Calculated properties

We ran HSE06 on a 2D sheet of monoclinic Mo$_3$Se$_8$Ta (No. 6) (2 layers) and found that its computed band gap is 0.00 eV.
When a (100) film of Au2InSn (about 8 Å thick ({11-20} on the underlying hexagonal axes), with Sb for the outermost In) is calculated with HSE06, the computed band gap is 0.00 eV.
We ran MS2 on TeSeO4 (Ima2) and found that its computed band gap is 3.28 eV.
When a (110) slab of orthorhombic Pb$_2$S$_3$Sn (No. 59) (11.7 Å film) is calculated with HSEsol, the computed band gap is 1.35 eV.
We ran HSE06 on a (110) slab of monoclinic Ni$_5$V (No. 12) (9.4 Å film) and found that its computed band gap is 0.00 eV.
We ran r²SCAN+D3(BJ)+SOC on a (110) slab of tetragonal Ag$_3$Cu$_2$ (No. 99) (4.0 Å film) and found that its computed band gap is 0.00 eV.
When a (001) thin film of Ru$_6$Ti$_5$W (about 13 Å thick ({110} on the underlying cubic axes), with Rh for the outermost Ru) is calculated with HSE06, the computed band gap is 0.00 eV.
When a (10$\bar{1}$0) slab of hexagonal BaCu$_2$Si (No. 194) (10.7 Å film) is calculated with HSE12s, the computed band gap is 0.00 eV.
When a (100) slab of monoclinic FSeZn (No. 5) (17.0 Å film) is calculated with PBEsol, the computed band gap is 0.96 eV.
When a (100) slab of tetragonal GaLa$_5$Se$_4$ (No. 87) (9.6 Å film) is calculated with PBEsol, the computed band gap is 0.00 eV.
We ran PBEsol on a (110) slab of tetragonal Al$_3$Ni$_2$Pd (No. 123) (8.2 Å film) and found that its computed band gap is 0.00 eV.
We ran HISS+SOC on a (101) slab of tetragonal Cl$_2$Cs$_2$F$_4$Se (No. 87) (5.8 Å film) and found that its computed band gap is 4.46 eV.
We ran r²SCAN on the (11-20) surface of FrCrSe2 (R3m) (7.7 Å film) and found that its computed band gap is 0.24 eV.
When In2Al5GaTeSe3S4 (Cm) is calculated with HSE06+D3, the computed band gap is 0.83 eV.
We ran r²SCAN+rVV10 on a (110) slab of tetragonal Al$_5$CuIrNi$_3$ (No. 99) (8.2 Å film) and found that its computed band gap is 0.00 eV.
When CdI2-type Br$_2$Co is calculated with HSE06, the computed band gap is 3.43 eV. Measurements on Br2Co (P-3m1) find a band gap of 3.0 eV (film, 1 layer, scanning tunnelling spectroscopy).
When Pd6BC (P312) is calculated with LDA, the computed band gap is 0.00 eV.
When ellisite (Tl3AsS3) (R3m) is calculated with r²SCAN, the computed band gap is 1.32 eV.
We ran r²SCAN on a (100) film of Na3H2I (about 9 Å thick (on the ordered crystal's own axes), with K for the outermost Na) and found that its computed band gap is 3.64 eV.
We ran HSEsol on a (11$\bar{2}$0) slab of trigonal AgCl$_6$CsSn (No. 149) (6.8 Å film) and found that its computed band gap is 2.84 eV.
We ran HSEsol on a (100) slab of tetragonal CoGe$_2$NiSc (No. 119) (3.8 Å film) and found that its computed band gap is 0.00 eV.
We ran HISS on orthorhombic Cd$_2$HgTe$_3$ (No. 31) and found that its computed band gap is 1.16 eV.
We ran PBEsol on a (10$\bar{1}$1) slab of trigonal NTi$_2$ (No. 162) (6.5 Å film) and found that its computed band gap is 0.00 eV.
We ran HSE06 on a (110) film of Cs2NaTiCl6 (about 11 Å thick, with F for the outermost Cl) and found that its computed band gap is 1.63 eV.